wurtzite magnesium telluride, at p = 4 GPa by DFT (PBEsol) → lattice parameter along the a axis 4.423 Å, lattice constant c 7.182 Å, theoretical density 4.145 g/cm3, mean nearest-neighbour distance 2.702 Å, minimum distance from Mg to its nearest neighbors 2.702 Å, longest Mg bond length in the first coordination shell 2.708 Å; vs experiment: MgTe (P63mc) at ambient pressure: a = 4.54, c = 7.395 Å; MgTe (wurtzite, P63mc) at ambient pressure: density 3.86 g/cm³ (calculated density)
Pb₃Si₃N₈ in No. 166 by LAK (remark: doubtful: the gap is so narrow that the bands may be inverted) → hole effective mass (harmonic mean over directions) 0.618 m₀